rhombohedral ordered Ta0.5Nb0.5C (No. 166) by DFT-PBE → volume 11 Å³ per atom
SnWO5 (I4mm) by MACE-MPA-0 (machine-learned potential) → volume 19 Å³ per atom
MoSn2 (P6222), +1.6% biaxial strain in the (0001) plane, other dimensions held by DFT-PBE → calculated band gap 0.1 eV
rhombohedral germanium carbide (No. 166) by DFT-PBE → bulk modulus 149 GPa
CoCu7In4 (P-3m1) by PET-OMat-S (machine-learned potential) → elastic constant C44 13.35 GPa, Poisson's ratio (Hill average) 0.425, longitudinal speed of sound in a polycrystal 3.793 km/s, transverse speed of sound in a polycrystal 1.372 km/s, elastic Debye temperature 188.3 K
tetragonal YMn2Ge2C (No. 123), ferromagnetic (110) planes stacked antiferromagnetically by RPBE → density of states within about 0.4 eV of the Fermi level 0.661 states/eV per atom, largest spin moment on one atom 1.233 μB
rhombohedral SrSnSe2 (No. 166) by DFT (LDA) (remark: doubtful: it includes the strain energy of another functional's geometry) → energy of formation -1.2 eV per atom
rhombohedral Ta5CAs4 (No. 166), under 3 GPa by SevenNet-0 (machine-learned potential) → volume 16 Å³ per atom
tetragonal ordered ZnS0.8Se0.2 (No. 119) by DFT (LDA) → energy of formation -0.8 eV per atom
tetragonal ordered Cd0.5Hg0.5Cl2 (No. 115) by PET-OMat-S+D3(BJ) (machine-learned potential) (remark: doubtful: the cell is unstable against strain in DFT) → elastic constant C11 49.08 GPa, elastic constant C12 32.56 GPa, elastic constant C13 20.18 GPa, elastic constant C33 19.50 GPa, elastic constant C44 -0.67 GPa
HfVTi2Si4 (Pmm2) by TPSS (remark: doubtful: it includes the strain energy of another functional's geometry) → energy of formation -0.5 eV per atom
niobium iron antimonide half-Heusler by DFT-r2SCAN → Poisson's ratio (Hill average) 0.288, longitudinal speed of sound in a polycrystal 5.876 km/s, transverse speed of sound in a polycrystal 3.207 km/s, elastic Debye temperature 411.5 K [observed: Debye temperature 375 K (polycrystal, calorimetric, C/T vs T² fit below 11 K)]
CdZnS2 (P63mc), +2% biaxial strain in the (10-10) plane by DFT (LDA) → mean electron mass 0.14 electron masses
orthorhombic NaLaZr2O6 (No. 44) by DFT-PBE → energy relative to the I-42m structure -16.50 meV/atom
orthorhombic ordered Ga0.75In0.25N (No. 38) by DFT-PBE → hole mass (harmonic mean over directions) 0.268 m_e
trigonal Ni2GaAl2 (No. 156) by PET-OMat-S (machine-learned potential) → energy of formation -0.6 eV per atom